When beta-hafnium nitride chloride is calculated with PBE+D3(BJ), the static dielectric constant ε0 is 11.0.

We ran PBEsol on CrMoCN in P-6m2 (pressure: 2 GPa) and found that its DOS within ~0.2 eV of EF is 0.369 states/eV per atom.

We ran SevenNet-l3i5 (machine-learned potential) on Zn2SeTe in R3m and found that its enthalpy of formation is -0.57 eV atom⁻¹.

When ScAlO3 in R3 (-0.5% biaxial strain in the (0001) plane) is calculated with LDA (remark: doubtful), the directionally averaged hole effective mass (harmonic mean) is 3.434 mₑ.

We ran PW91 on KBiHf2O6 in Amm2 (+1.5% biaxial strain parallel to (100)) and found that its calculated smallest direct gap is 3.970 eV.

When anti-Ruddlesden-Popper Sr4Sb2O in I4/mmm (+4.5% shear strain between [100] and [001]) is calculated with HSE06@PBE, the calculated Eg is 1.55 eV.

We ran MACE-MPA-0 (machine-learned potential) on Ag3Cu3Sn2 in R-3m (remark: without LO-TO splitting) and found that its top zone-centre optical mode is 153 1/cm.

We ran MACE-MPA-0 (machine-learned potential) on ordered In0.5Al1.5O3 in R3 (+2.4% biaxial strain parallel to (0001)) and found that its V/N is 10.0 Å³/atom.

We ran PBEsol on ordered Sn0.5Ge0.5S in R-3m and found that its K0 is 66 GPa.

When Ru2CoNi in Pmmm is calculated with PBE, the V/N is 12.3 Å³/atom.

We ran PBE on Ag3BiSe3 in R3c and found that its me* is 0.39 mₑ.

We ran PBEsol on NbSi in Cmmm and found that its DOS within ~0.2 eV of EF is 0.516 states/eV per atom and its mean magnitude of the group velocity on the Fermi surface is 7.200 10⁵ m/s.

We ran WC on GaAlBAs3 in C2221 (remark: doubtful: it includes the strain energy of another functional's geometry) and found that its enthalpy of formation is -0.16 eV atom⁻¹.

When HfPtSe4 in P2/m is calculated with r2SCAN+D3(BJ), the calculated smallest direct gap is 0.812 eV.

When Fe2PtNi in Cmmm is calculated with LDA, the magnetic moment per atom is 1.58 μ_B/atom.

When a 2D slab of ordered WS0.25Te1.75 is calculated with r2SCAN, the vacuum work function is 4.48 eV.

We ran r2SCAN on anatase TiO2 in I41/amd (-0.75% uniaxial strain along [001]) and found that its V/N is 11.4 Å³/atom. In the lab, unstrained TiO2 (I41/amd) shows a volume of 12.01 Å³/atom (diffraction).

We ran LDA on SrCaVO4 in I4mm (+3% shear strain between [110] and [001]) and found that its ⟨dNN⟩ is 2.018 Å, its smallest first-neighbour distance of strontium is 2.342 Å and its longest Sr bond length in the first coordination shell is 2.633 Å.

When WMoN in R3m (pressure: 3 GPa) is calculated with PBEsol, the V/N is 11.8 Å³/atom.

When Mn6SnGeC2 in P4/mmm (+3% uniaxial strain along [001]) is calculated with SevenNet-0 (machine-learned potential), the strain energy is 6.185 meV/atom and the uniaxial stress (tension positive) is 5.703 GPa.

We ran revTPSS on Cr3GaB4 in Pmmm and found that its V/N is 8.6 Å³/atom.

When BaTaNO2 in P4/mmm is calculated with r2SCAN, the enthalpy of formation is -2.62 eV atom⁻¹.

We ran GFN1-xTB (tight binding) on NbSi4C5 in P3m1 (remark: without LO-TO splitting) and found that its top zone-centre optical mode is 808 1/cm.

When ordered Ga0.5Al0.5Sb in P-4m2 is calculated with PBE, the calculated smallest direct gap is 0.343 eV.